Computed values

| crystal | symmetry | system | measured | functional | remark | result |
|---|---|---|---|---|---|---|
| CuFePd₂ (1 1 0) surface | P4/mmm, no. 123 | 5.8 Å thin film | - | optPBE-vdW | - | magnetic moment per atom 0.93 μB per atom |
| CuOSeY | P4/nmm, no. 129 | - | optical gap = 2.58 eV (polycrystal, bulk) | HISS | - | theoretical minimum direct energy gap 2.929 eV |
| zinc-blende ZnS | F-43m, no. 216 | Pd_Zn, substitution level 1/16 | - | SevenNet-0 (machine-learned potential) | - | substitution energy 1.52 eV |
| CoF₆Li₂Mg | R3, no. 146 | Na_Li (6-fold site), substitution level 1/8 | - | r2SCAN | - | substitution energy 0.57 eV |
| PSn₃Zr₅ | P6₃/mcm, no. 193 | Bi_P, substitution level 1/4 | - | HSE06 | - | mean density of states in a window of roughly ±0.4 eV centred on EF 0.391 states/eV per atom |
| Al6P3AsSb2 | P3m1 | Hg substituting for Al (site 4 of 6), 1 in 18 | - | r2SCAN | doubtful | substitution energy 1.34 eV |
| Ba₉K₉Sb₈Te | R3m, no. 160 | distant dopant pair | - | r2SCAN+rVV10 | - | binding energy Eb of the defect pair (negative for attraction) 0.137 eV |
| Cs₄O₄Pt | I4/m, no. 87 | - | - | r2SCAN | - | a-axis length 8.577 Å; lattice parameter c 5.981 Å |
| I₂PdSe | P-1, no. 2 | - | - | SCAN+rVV10 | - | theoretical VBM–CBM gap 0.25 eV |
| Al₃Ge₂Mg₃Pd | P-62m, no. 189 | - | - | r2SCAN | - | compression modulus 84 GPa |
| ordered MgGa₀.₅AlIn₀.₅O₄ | Cm, no. 8 | - | - | WC | doubtful: it includes the strain energy of another functional's geometry | heat of formation -2.51 eV/atom |
| CoFe₅PdPt₃ | Pmm2, no. 25 | - | - | PBEsol | - | mean density of states in a window of roughly ±0.4 eV centred on EF 0.908 states/eV per atom; spin polarisation near the Fermi level -35.81 %; largest local magnetic moment (spin contribution) 2.926 μ_B; E_mix (ref. Fe₅CoPt₄ and Fe₅CoPd₄, both Pmmm) -4.421 meV atom⁻¹ |
| Ag₂Al₃Ca₂ | C2/m, no. 12 | - | - | r2SCAN+SOC | - | mean density of states in a window of roughly ±0.4 eV centred on EF 0.451 states/eV per atom |
| Ni5Cu | P-6m2 | - | - | r2SCAN | - | mean density of states in a window of roughly ±0.2 eV centred on EF 1.169 states/eV per atom; spin polarisation near the Fermi level -75.07 %; largest local magnetic moment (spin contribution) 0.787 μ_B |
| N₃Sc₂Y (1 0 0) surface | Pmmn, no. 59 | 8.1 Å thin film | - | r2SCAN+SOC | doubtful: it includes the strain energy of another functional's geometry | surface energy 2.78 J/m² |
| NiC4N6 | P42/mnm | - | NiC4N6 (Pnnm): ordered moment = 2.21 μB (for Ni, neutron powder diffraction) | PBEsol+SOC | - | largest local magnetic moment (spin contribution) 1.541 μ_B; largest magnitude of the atomic orbital moment μL 0.135 μ_B |